{"compound": "cubic boron arsenide", "space_group": "F-43m, no. 216", "experiment": "volume 13.63 Å³/atom (diffraction)", "method": "DFT (PBE)", "cell volume per atom [A^3/atom]": 14.0}